At the LDA (VWN) level, Nb2V3Mo (R-3m) (-2% biaxial strain in the (0001) plane) (remark: doubtful: the average over energy may be far from the value at the Fermi level itself, and can even change the other way) shows a density of states within about 0.2 eV of the Fermi level of 0.777 states/eV per atom.

According to r2SCAN, Mn2NiSn (P4/mmm) has a volume of 15.2 Å³ per atom.

According to MS-B86bl, AlGa2HfZn3 (P1, #1) (remark: doubtful: it includes the strain energy of another functional's geometry) has an energy relative to the C2/m order with 67% unlike pairs of 1.850 meV/atom.

According to LDA, Sr2Pd3Ag4 (Fmmm) (remark: doubtful: it includes the strain energy of another functional's geometry) has a formation energy of -0.38 eV per atom.

According to SevenNet-l3i5 (machine-learned potential), Au2KPSe4 (I222, #23) has a volume of 29.6 Å³ per atom.

At the r2SCAN level, ordered Mg0.2Zn0.8O (Immm, #71) ((001) biaxial strain, ε = +1%) shows an energy relative to the unstrained cell of 2.052 meV/atom and a mean in-plane stress, positive in tension of 3.381 GPa.

According to MACE-MPA-0 (machine-learned potential), dimolybdenum nitride (I4_1/amd, #141) ([110], [001] shear strain component = +2.4%) has an energy relative to the unstrained cell of 1.098 meV/atom and a shear stress of 1.218 GPa.

According to WC, Pd3S (Cmcm, #63) (+2% biaxial strain in (010), no Poisson relaxation) has a density of states within about 0.2 eV of the Fermi level of 0.423 states/eV per atom.

According to MACE-MPA-0+D3(BJ) (machine-learned potential), ordered Mg1.5Zn0.5SnO3 (P4mm, #99) (3 GPa) has a volume of 14.4 Å³ per atom.

According to AM05, NaTi2O4 (Imm2) has a density of states within about 0.2 eV of the Fermi level of 0.178 states/eV per atom.

According to mBEEF, γ-molybdenum monocarbide (P-6m2, #187) ((0001) biaxial strain, ε = +1.5%) has a volume of 10.4 Å³ per atom.

At the PBEsol level, Ba2O6SnZr (P4/mmm, #123) shows an electron effective mass of 0.31 electron masses.

At the HSE06 level, Cu2MgTe4Ti (I-4, #82) shows a formation energy of -0.55 eV per atom.

According to HSE06, InNi3 (P6_3/mmc, #194) ([0001] axis strained uniaxially by -2.4%) has a magnetic moment of 0.42 μB per atom.

At the LDA level, C4H12Br6O4Ta2 (P-1, #2) (1.5 GPa) (remark: doubtful) shows an electron effective mass of 5.03 electron masses.

At the PBEsol+DMFT level, CrO3W (R-3c, #167) shows a largest lasting moment of a d shell in the paramagnet of 4.775 μB and a largest instantaneous moment of a d shell of 4.800 μB.

According to HSE06, MgMnNb6 (Pm-3, #200) (using the Nb6MnAl cell parameters) has an elastic constant C11 of 345.8 GPa, an elastic constant C12 of 115.9 GPa and an elastic constant C44 of -20.02 GPa.

According to PET-OMat-S (machine-learned potential), ZrIrZn5 (P4/mmm) has a formation energy of -0.26 eV per atom.

According to r2SCAN, PbScAuSe3 (P21/m) has a hole mass (harmonic mean over directions) of 0.495 m_e.

According to r2SCAN, AmBr2 (P21/c) has a shear modulus (Hill average) of 10.72 GPa, a Young's modulus (Hill average) of 27.30 GPa, a largest spin moment on one atom of 6.653 μB, a Poisson's ratio (Hill average) of 0.273, a longitudinal speed of sound in a polycrystal of 2.258 km/s and a transverse speed of sound in a polycrystal of 1.262 km/s.

At the RPA@r2SCAN level, Ag2Ca (P6/mmm, #191) shows a formation energy of -0.20 eV per atom. When Ag2Ca (Imma) is measured, the formation enthalpy is -72 kJ/mol, or -0.25 eV per atom (by solution calorimetry).

According to r2SCAN, Ag2O4PbSn (P-6m2, #187) has a computed band gap of 0.40 eV.

At the HSE06 level, FeO6Sc3 (R-3, #148) (remark: not the ground state) shows a magnetic moment of 0.50 μB per atom.

At the r2SCAN+D3(BJ) level, Sn2S3Te (P3m1) shows a bulk modulus of 32 GPa.

At the r2SCAN+rVV10 level, MoTe6VZr (Cm, #8) shows a density of 6.938 g/cm³, a mean distance to the nearest neighbour of 2.711 Å, a lattice constant a of 14.69 Å, a lattice constant b of 3.685 Å, a lattice constant c of 9.439 Å and a β of the conventional cell of 109.8 °.

According to LDA, Cu2NiTaTi (P4/nmm, #129) ((110) biaxial strain, ε = -1.2%) has a density of states within about 0.2 eV of the Fermi level of 0.538 states/eV per atom.

At the DD-PBE0 level, C11H15CuCl2N2O2 (P1, #1) (1 GPa) shows a computed band gap of 2.40 eV.

According to LDA, S5Zr (Cmcm, #63) (remark: doubtful: it includes the strain energy of another functional's geometry) has a formation energy of -0.88 eV per atom.

At the RPA@PBEsol level, GeOTi3 (Pm-3m, #221) (remark: doubtful: it includes the strain energy of another functional's geometry) shows a formation energy of -1.24 eV per atom.

At the PBEsol level, CuF8Mn2Sr (Cmmm, #65) (using the SrCuFe2F8 cell parameters) shows a magnetic moment of 0.75 μB per atom.

According to HSE06+D3, cyclohexasulfur (elemental sulfur) (1 GPa) has a change in volume of -10.91 %.

At the HSE06 level, HgMg2S2Se (P3m1, #156) shows a computed band gap of 1.62 eV.